Task: estimate the r²SCAN result for Ta5As4 (I4/m).
Answer: electronic DOS in a window of about ±0.4 eV centered on the Fermi energy 0.327 states/eV per atom

Task: estimate the r²SCAN result for B-site Zn (next to 3 N) in B<sub>4</sub>N<sub>3</sub>As (Pmm2) (1 in every 16 substituted).
Answer: electronic DOS in a window of about ±0.4 eV centered on the Fermi energy 0.034 states/eV per atom

Q: What does rVV10 give for Ru<sub>5</sub>Ni (Pmn2<sub>1</sub>)?
A: The electronic DOS in a window of about ±0.4 eV centered on the Fermi energy is 1.070 states/eV per atom.

In the lab, Ca (Fm-3m) shows a shear modulus of 7.35 GPa, a Young's modulus of 20.6 GPa, a C11 of 28 GPa, a C12 of 18.2 GPa and a C44 of 14 GPa (single crystal).
Q: What does LDA give for fcc calcium?
A: The electronic DOS in a window of about ±0.4 eV centered on the Fermi energy is 1.119 states/eV per atom, the Voigt–Reuss–Hill shear modulus is 9.92 GPa, the polycrystalline Young's modulus (Hill) is 26.02 GPa, the elastic stiffness coefficient c<sub>11</sub> is 27.02 GPa, the elastic stiffness coefficient c<sub>12</sub> is 20.99 GPa and the elastic stiffness coefficient c<sub>44</sub> is 20.73 GPa.

Q: What does LDA give for S substituting for C in La3InC (Pm-3m) (25% S)?
A: The electronic DOS in a window of about ±0.4 eV centered on the Fermi energy is 0.684 states/eV per atom.

Task: estimate the r²SCAN result for a neutral Mo vacancy (12-fold site) in Mo3Al8 (C2/m) (33-atom cell).
Answer: electronic DOS in a window of about ±0.4 eV centered on the Fermi energy 0.209 states/eV per atom

Q: What does GGA-PBEsol give for SnGeSb2 (I-42d) (remark: doubtful: the k-mesh, or the interpolation on it, may be too coarse)?
A: The electronic DOS in a window of about ±0.4 eV centered on the Fermi energy is 0.504 states/eV per atom.

Q: What does GGA-PBEsol give for hexagonal Pd<sub>2</sub>Ge?
A: The electronic DOS in a window of about ±0.4 eV centered on the Fermi energy is 0.237 states/eV per atom and the highest Γ-point phonon frequency of the simulation cell is 245.1 cm^-1.

Q: What does GGA-PBE give for a neutral Sr-on-Ba antisite (next to 8 Ba) in Ba3Sr (Fm-3m) (32-atom cell)?
A: The electronic DOS in a window of about ±0.4 eV centered on the Fermi energy is 1.120 states/eV per atom.

Task: estimate the WC result for Nb<sub>2</sub>MoSi<sub>6</sub> (C222).
Answer: electronic DOS in a window of about ±0.4 eV centered on the Fermi energy 0.319 states/eV per atom

Q: What does GGA-PBE give for Hf<sub>2</sub>CN (R-3m) (-0.5% biaxial strain in the (0001) plane ({111} of the parent cubic lattice))?
A: The electronic DOS in a window of about ±0.4 eV centered on the Fermi energy is 0.228 states/eV per atom.

Q: What does LDA give for Sn<sub>5</sub>Ge<sub>3</sub>Si<sub>2</sub> (Cm)?
A: The electronic DOS in a window of about ±0.4 eV centered on the Fermi energy is 0.095 states/eV per atom.

Task: estimate the LDA result for a neutral W-on-Ti antisite in WTiSe2Te2 (P3m1) (24-atom cell) (remark: doubtful: the average over energy may be far from the value at the Fermi level itself, and can even change the other way).
Answer: electronic DOS in a window of about ±0.4 eV centered on the Fermi energy 0.455 states/eV per atom

Q: What does r²SCAN give for a neutral Ba vacancy in BaHg (Pm-3m) (32-atom host supercell)?
A: The electronic DOS in a window of about ±0.4 eV centered on the Fermi energy is 0.808 states/eV per atom.

Q: What does GGA-PBE give for neutral antisite Pt on the Si sublattice (4-fold site) in Pt<sub>2</sub>Si<sub>3</sub> (P6<sub>3</sub>/mmc) (30-atom host supercell)?
A: The electronic DOS in a window of about ±0.4 eV centered on the Fermi energy is 0.296 states/eV per atom.

Task: estimate the rev-vdW-DF2 result for WMo<sub>3</sub>Pt<sub>2</sub>Ag<sub>2</sub> (Pm).
Answer: electronic DOS in a window of about ±0.4 eV centered on the Fermi energy 0.804 states/eV per atom